crystal & symmetry & system & lab value & theory & remark & result \\
\hline
HgBrI & Cmc2_1, #36 & at 2 GPa & - & SG4 & - & strong-absorption edge at α = 10 × 10⁴ cm⁻¹ 2.571 eV; reflectance R at λ = 589 nm 23.97 %; index of refraction n for 589 nm light 2.917; extinction coefficient k at 589 nm 0.066; index of refraction n for 193 nm light 1.694; extinction coefficient k at 193 nm 1.855 \\
ordered PbZr0.5Ti0.5O3 & P4/mmm, #123 & - & PbZr0.5Ti0.5O3 (alloy, P4mm): refractive index = 2.54 (film, ellipsometry at 633 nm) & mBJ & - & strong-absorption edge at α = 10 × 10⁴ cm⁻¹ 3.806 eV; reflectance R at λ = 589 nm 18.88 %; index of refraction n for 589 nm light 2.536; extinction coefficient k at 589 nm 0.000; index of refraction n for 193 nm light 2.498; extinction coefficient k at 193 nm 1.538 \\
carbon diselenide (CSe2) & R-3c, #167 & at 1 GPa & - & r2SCAN & - & strong-absorption edge at α = 10 × 10⁴ cm⁻¹ 2.606 eV; reflectance R at λ = 589 nm 24.02 %; index of refraction n for 589 nm light 2.922; extinction coefficient k at 589 nm 0.000; index of refraction n for 193 nm light 1.383; extinction coefficient k at 193 nm 0.466 \\
thortveitite-type magnesium pyroarsenate & C2/m, #12 & - & - & PBEsol & - & strong-absorption edge at α = 10 × 10⁴ cm⁻¹ 4.490 eV; reflectance R at λ = 589 nm 9.775 %; index of refraction n for 589 nm light 1.910; extinction coefficient k at 589 nm 0.000; index of refraction n for 193 nm light 1.935; extinction coefficient k at 193 nm 0.431 \\
CaCsSbCl6 & P312, #149 & -0.5% biaxial strain in the (0001) plane & - & r2SCAN & - & strong-absorption edge at α = 10 × 10⁴ cm⁻¹ 3.925 eV; reflectance R at λ = 589 nm 9.171 %; index of refraction n for 589 nm light 1.869; extinction coefficient k at 589 nm 0.000; index of refraction n for 193 nm light 1.889; extinction coefficient k at 193 nm 1.952 \\
ordered Ga0.8Al0.2P & I-4m2, #119 & at 4.5 GPa & - & PBEsol & - & strong-absorption edge at α = 10 × 10⁴ cm⁻¹ 2.906 eV; reflectance R at λ = 589 nm 32.50 %; index of refraction n for 589 nm light 3.652; extinction coefficient k at 589 nm 0.024; extinction coefficient k at 193 nm 2.970 \\
SnSeTe & I2_12_12_1, #24 & - & - & PBEsol & doubtful: it relaxed to a cell whose proportions differ from the given one's by over 8% & strong-absorption edge at α = 10 × 10⁴ cm⁻¹ 1.239 eV; reflectance R at λ = 589 nm 32.08 %; index of refraction n for 589 nm light 3.011; extinction coefficient k at 589 nm 1.282; index of refraction n for 193 nm light 1.325; extinction coefficient k at 193 nm 1.818 \\
cubic perovskite KYbF3 & Pm-3m & - & - & HSE06 & - & strong-absorption edge at α = 10 × 10⁴ cm⁻¹ 9.623 eV; reflectance R at λ = 589 nm 2.899 %; index of refraction n for 589 nm light 1.410; extinction coefficient k at 589 nm 0.000; index of refraction n for 193 nm light 1.471; extinction coefficient k at 193 nm 0.000 \\
In3AsS3 & Cm, #8 & - & - & r2SCAN & - & strong-absorption edge at α = 10 × 10⁴ cm⁻¹ 2.575 eV; reflectance R at λ = 589 nm 23.69 %; index of refraction n for 589 nm light 2.869; extinction coefficient k at 589 nm 0.261; index of refraction n for 193 nm light 1.827; extinction coefficient k at 193 nm 1.965 \\
WTeO6 & P-3, #147 & - & - & PBEsol & - & strong-absorption edge at α = 10 × 10⁴ cm⁻¹ 2.441 eV; reflectance R at λ = 589 nm 27.75 %; index of refraction n for 589 nm light 3.223; extinction coefficient k at 589 nm 0.107; index of refraction n for 193 nm light 1.390; extinction coefficient k at 193 nm 0.737 \\
Bi2SrO6 & P-31m, #162 & +3% uniaxial strain along [11-20] & - & r2SCAN & - & strong-absorption edge at α = 10 × 10⁴ cm⁻¹ 2.713 eV; reflectance R at λ = 589 nm 16.71 %; index of refraction n for 589 nm light 2.376; index of refraction n for 193 nm light 2.153; extinction coefficient k at 193 nm 0.685 \\
IrAsTe & Pca2_1, #29 & -2.25% uniaxial strain along [010], other dimensions held & - & TASK & - & strong-absorption edge at α = 10 × 10⁴ cm⁻¹ 2.258 eV; reflectance R at λ = 589 nm 42.80 %; index of refraction n for 589 nm light 4.772; extinction coefficient k at 589 nm 0.238; index of refraction n for 193 nm light 2.034; extinction coefficient k at 193 nm 2.667 \\